Simulation summary

LaScTa2Se8 (space group Cm, no. 8) was studied in DFT-r2SCAN (remark: doubtful), where its electron band mass equals 0.63 m_e. Se (space group C2/m, no. 12) (at 6 GPa) was studied in PET-OMat-S (machine-learned potential) (remark: doubtful: it relaxed to a cell whose proportions differ from the given one's by over 8%), where its volume equals 21 A^3/atom. Measurements on Se (P21/c) at ambient pressure find a volume of 29.25 Å³/atom (150 K, diffraction).